r2SCAN run on CaYF5 (C2/c) (remark: has imaginary modes; without LO-TO splitting) finished: highest zone-center phonon frequency = 476 cm⁻¹
r2SCAN run on Cu3K3As2 (R-3m) (remark: without LO-TO splitting) finished: highest zone-center phonon frequency = 292 cm⁻¹
r2SCAN run on Tm4Ba3O9 (R32) (remark: without LO-TO splitting) finished: highest zone-center phonon frequency = 692 cm⁻¹
r2SCAN run on OsTe2 (Pa-3) (remark: without LO-TO splitting) finished: highest zone-center phonon frequency = 206 cm⁻¹
r2SCAN run on avogadrite (KBF4) (Pnma) (remark: without LO-TO splitting) finished: highest zone-center phonon frequency = 1165 cm⁻¹
r2SCAN run on UBaSi2O8 (Cmcm) (remark: has imaginary modes; without LO-TO splitting) finished: highest zone-center phonon frequency = 1208 cm⁻¹
r2SCAN run on GaCo2Ta2Sb (I-42d) (remark: without LO-TO splitting) finished: highest zone-center phonon frequency = 310 cm⁻¹
r2SCAN run on ordered Sc4.5Al1.5N (P-3m1) (remark: without LO-TO splitting) finished: highest zone-center phonon frequency = 491 cm⁻¹
r2SCAN run on HfS2 (P21/m) (remark: without LO-TO splitting) finished: highest zone-center phonon frequency = 361 cm⁻¹ [experiment: HfS2 (1T, P-3m1): highest zone-centre phonon = 337.4 cm⁻¹ (single crystal, 300 K, Raman scattering)]
r2SCAN run on Na4BiPu3S8 (R-3m) (remark: without LO-TO splitting) finished: highest zone-center phonon frequency = 260 cm⁻¹
r2SCAN+U run on CrInO4 (Cmcm) (remark: without LO-TO splitting) finished: highest zone-center phonon frequency = 923 cm⁻¹
r2SCAN+U+rVV10 run on C4H6Mn2O6 (P21/c) (remark: without LO-TO splitting) finished: highest zone-center phonon frequency = 3794 cm⁻¹